Formula & Space group & experimental value & Theory & Volume [Å3/atom] \\
\hline
triclinic Ca$_3$I$_2$O$_4$Si & P$\bar{1}$ & - & r2SCAN & 22.1 \\
cubic Co$_4$InY & F$\bar{4}$3m & - & PBE & 14.7 \\
tetragonal GaRhSr & P4/nmm & - & r2SCAN+rVV10 & 23.4 \\
hexagonal B$_4$ReW & P$\bar{6}$m2 & - & r2SCAN & 9.3 \\
rhombohedral gallium germanium telluride (GaGeTe) & R$\bar{3}$m & - & r2SCAN+rVV10 & 27.7 \\
Sb2O5 & C2/c & volume 11.37 Å³/atom (diffraction) & r2SCAN & 11.5 \\
monoclinic BrCLa & C2/m & - & r2SCAN+rVV10 & 25.2 \\
cubic CaLu$_2$O$_4$ & Fd$\bar{3}$m & CaLu2O4 (Pnma): volume 13.29 Å³/atom (diffraction) & PBEsol & 14.7 \\